Crystal; Space group; expt.; Method; Volume [Å3/atom]
V2Ru3In; P4/mmm, no. 123; -; DFT-PBEsol; 14.2
palmierite-type Ba3Nb2O8; -; volume 17.29 Å³/atom (diffraction); DFT-r2SCAN; 17.4
Mn2Fe3W(PO4)6; R3, no. 146; -; r²SCAN+U; 12.5
FeCo3Ni3; R3, no. 146; -; DFT-r2SCAN; 10.8
HfCoGa5; P4/mmm, no. 123; -; DFT-r2SCAN; 15.7
NaLa2TaO6; P21/c, no. 14; -; DFT-r2SCAN; 13.9
Sc6Rh7Al16; Fm-3m; -; DFT-r2SCAN; 16.0
Ti5ZnSb2; I4/mcm, no. 140; -; r²SCAN+rVV10; 17.4